A (10-10) slab of CoAl intermetallic (R-3m) (t_film = 6.3 Å) was studied in DFT (PBE), where its vacuum work function equals 4.28 eV.

Within DFT-LDA, W substituting for Mo in Mo2C (Pbcn) (6.25% W) is found to have an a of 4.687 Å, a unit-cell parameter b of 5.973 Å, a c-axis length of 5.149 Å, a ⟨dNN⟩ (dopant site, 3-fold coordination) of 2.086 Å and a ΔV/V (per-atom volumes) of 0.047 %.

Within DFT-LDA, a freestanding sheet of Sc2Bi2As3I3 (C2/m) (2L) is found to have an electronic density of states near the Fermi level (within about 0.2 eV) of 0.176 states/eV per atom.

Within DFT (PBEsol), a (11-20) slab of Cu2GaAl2 intermetallic (P3m1) (t_film = 6.2 Å) is found to have a mean nearest-neighbor separation of 2.482 Å, a film thickness (nucleus to nucleus) of 4.498 Å and a minimum nearest-neighbour distance of 2.463 Å.

Within PBE+D3, InGaNAs (P3m1) (remark: doubtful) is found to have an avg. Fermi velocity vF of 3.332 10⁵ m/s.

Within DFT (PBEsol), the (11-20) surface of GaAlN2 (P3m1) (6.3 Å film) is found to have an electron affinity of 3.65 eV.

Within PW91, the (110) full-Heusler FeCo2In surface (t_film = 6.2 Å) is found to have a magnetization M of 1.35 μB per atom.

The O_N defect in hafnium niobium nitride HfNbN2 (P-6m2) (1 of 18 replaced) was studied in DFT (PBE), where its electronic density of states near the Fermi level (within about 0.4 eV) equals 0.342 states/eV per atom.

Within DFT-LDA, the (11-20) ordered NaCl0.5Br0.5 surface (R-3m) (t_film = 8.0 Å) is found to have an electron affinity of 2.39 eV.

Within r2SCAN meta-GGA, the (10-10) surface of β-Sn3N4 (P63/m) (7.6 Å film) is found to have an ionization energy of 6.05 eV. As measured, Sn3N4 (Fd-3m) has an ionisation energy of 5.9 eV (film).

The (0001) surface of hexagonal Na3Sb (P63/mmc) (19.1 Å film) was studied in r2SCAN meta-GGA, where its γ_surf equals 0.30 J m-2.

Sb substituting for Sn (next to 2 S and 4 Se) in a sheet of Sn2GeSSe5 (1 in 6) was studied in DFT (PBEsol), where its substitutional energy equals 0.67 eV.

A slab cut parallel to the (111) plane of ZrIr3 intermetallic (thickness ≈ 9 Å, Ru substituted for the outermost Ir) was studied in DFT (PBEsol), where its magnetization M equals 0.00 μB per atom.

Within DFT (PBEsol), Y substituting for Zr in anatase-type ZrO2 (I41/amd) (1 in 10) is found to have a substitutional energy of 2.84 eV.

A neutral O vacancy (next to 3 Al) in In2GaAlO6 (P-6m2) (30-atom cell) was studied in DFT-LDA, where its calculated widest DOS gap near the Fermi level EF equals 0.803 eV and its calculated energy separation between the highest filled and lowest empty states equals 0.023 eV.

A (010) slab of zirconium platinum silicide ZrPtSi2 (Pmc21) (t_film = 6.9 Å) was studied in DFT (PBEsol), where its vacuum work function equals 3.06 eV.

Within r2SCAN meta-GGA, ordered Hf0.5Zr0.5O2 (I41/a) is found to have a calculated widest DOS gap near the Fermi level EF of 4.817 eV and a calculated energy separation between the highest filled and lowest empty states of 4.817 eV.

Within HSE06@PBE, the (10-10) Ga3Al3As2PSb3 surface (P31m) (t_film = 18.8 Å) is found to have a calculated Eg of 0.99 eV.

Within DFT (PBEsol), a (100) slab of NiAgCu2 intermetallic (I-4m2) (t_film = 7.4 Å) is found to have a γ_surf of 1.67 J m-2.

A neutral Br interstitial in FeBr3 (R-3) (32-atom cell, Br-rich) was studied in TPSS (remark: doubtful: it includes the strain energy of another functional's geometry), where its energy of formation equals 1.58 eV.

Within PET-OMat-S (machine-learned potential), ordered Al0.75Ga0.25P (P-43m) is found to have a highest Γ-point phonon frequency of the simulation cell of 426.4 cm⁻¹ and a formation energy referenced to the F-43m phases of AlP and GaP of 1.003 meV per atom.

The Al_Si defect in ordered Si0.5Sn0.25Ge0.25 (P-4m2) (doped with 12.5% aluminum) was studied in DFT (PBE), where its a equals 4.120 Å, its c-axis length equals 5.932 Å, its ⟨dNN⟩ (dopant site, 4-fold coordination) equals 2.565 Å and its ΔV/V (per-atom volumes) equals 1.202 %.

Al2InGa3Sb6 (P31m) was studied in PET-OMAD-S (machine-learned potential), where its heat of formation equals -0.10 eV per atom.

A (110) slab of hafnium tantalum carbide HfTaC2 (P4/mmm) (t_film = 9.1 Å) was studied in DFT (PBE), where its calculated Eg equals 0.00 eV.